Computed values

| Crystal | Space group | System | experiment | Theory | Remark | Result |
|---|---|---|---|---|---|---|
| ZrCl₃ | P6₃/mcm, No. 193 | - | - | HSEsol | - | computed band gap 0.00 eV |
| Sr₂PbHf₃O₉ | P4/mmm, No. 123 | under +1.2% shear between [100] and [001] | - | DFT (PBE) | - | hole effective mass (harmonic mean over directions) 1.652 m₀; strain energy 0.498 meV atom⁻¹; shear stress τ 0.938 GPa |
| Ba₂YTaS₆ | Fm3̄m, No. 225 | at p = 4 GPa | - | MACE-MPA-0 (machine-learned potential) | - | bulk elastic modulus 74 GPa |
| Cd₄SSe₃ | Cm, No. 8 | uniaxial strain ∥ [010]: +3% | - | DFT (PBE) | - | computed band gap 0.69 eV |
| FePtNi₆ | P4/mmm, No. 123 | - | - | PET-OMat-S (machine-learned potential) | - | formation energy per atom -0.07 eV/atom |
| Li₃Al₂Bi₂ | C2/m, No. 12 | at the lattice parameters of Li₃Al₂Sb₂ | - | DFT (PBE) | - | DOS near EF (about ±0.2 eV) 0.277 states/eV per atom |
| BiBa₂NbO₆ | P4/mmm, No. 123 | - | - | SevenNet-l3i5 (machine-learned potential) | - | formation energy per atom -2.30 eV/atom |
| CrBr₃ | R3̄, No. 148 | -1.5% [11̄00] uniaxial strain, lateral dimensions fixed | unstrained CrBr3 (BiI3 type, R-3): saturation moment per atom = 0.75 μB (saturation magnetization, easy axis c) | WC | - | magnetization M 0.75 Bohr magnetons per atom |
| Sn₂Ge₂SSe₂Te | Pm, No. 6 | - | - | rev-vdW-DF2 | doubtful | CBM effective mass 0.30 m₀ |
| Ir | Im-3m | - | - | DFT (PBEsol) | doubtful | magnetization M 0.47 Bohr magnetons per atom |
| rhombohedral Sb | - | - | a = 4.31, c = 11.279 Å (powder, 298 K), density = 6.69 g/cm³ (300 K) | DFT (PBE) | - | cell parameter a 4.379 angstrom; unit cell dimension c 11.48 angstrom; D_calc 6.365 g/cm3; nearest-neighbor distance averaged over all atoms 2.954 angstrom; shortest Sb–neighbor distance in the first coordination shell 2.954 angstrom; d_max from Sb to its first coordination shell 2.954 angstrom |
| Co₄Ni₄Si₃Ge | Pm, No. 6 | uniaxial strain ∥ [010]: +1% | - | DFT (PBEsol) | - | DOS near EF (about ±0.4 eV) 0.787 states/eV per atom |
| AuAgHg₆ | R3̄m, No. 166 | - | - | DFT (PBE) | - | mean atomic volume 25.8 Å3/atom |
| RhPtCu₆ | P6̄m2, No. 187 | +1% (101̄0) biaxial strain | - | SevenNet-l3i5 (machine-learned potential) | - | strain energy 1.551 meV atom⁻¹; ⟨σ∥⟩ (tension positive) 1.982 GPa |
| LuTa₃O₉ | P2₁/m, No. 11 | -0.75% (100) biaxial strain | - | DFT (PBEsol) | - | mean atomic volume 12.0 Å3/atom |
| ZrTi3O8 | Cm | +2.4% biaxial strain in the (100) plane, other dimensions held | - | HSEsol | - | computed minimum direct band gap 4.351 eV |
| YMnNbO₆ | P312, No. 149 | - | - | PBE+U | - | cell parameter a 5.143 angstrom; unit cell dimension c 4.910 angstrom |
| ZnO | F-43m | - | band gap = 3.27 eV (zinc blende) | WC | - | computed band gap 0.54 eV |
| TiNiAl | Amm2, No. 38 | - | - | DFT-LDA | - | mean atomic volume 13.2 Å3/atom |
| cubic perovskite SrZrO₃ | - | - | SrZrO3 (Pnma): volume = 13.79 Å³/atom (diffraction) | SevenNet-l3i5 (machine-learned potential) | - | mean atomic volume 14.8 Å3/atom |
| WTi₃Si₂Ge₂ | Pm, No. 6 | - | - | DFT (PBEsol) | doubtful: the average over energy may be far from the value at the Fermi level itself, and can even change the other way | DOS near EF (about ±0.2 eV) 0.527 states/eV per atom |
| YTaP₂Cl₂ | R3̄m, No. 166 | at p = 6 GPa | - | DFT (PBE) | - | mean atomic volume 19.1 Å3/atom |
| Ti₂GaC MAX phase | - | under +1.8% shear between [0001] and [112̄0] | - | DFT (PBE) | - | DOS near EF (about ±0.2 eV) 0.345 states/eV per atom; strain energy 1.457 meV atom⁻¹; shear stress τ 1.870 GPa |
| ScCoO₃ | R3̄c, No. 167 | - | - | DFT (PBEsol) | - | computed band gap 0.36 eV |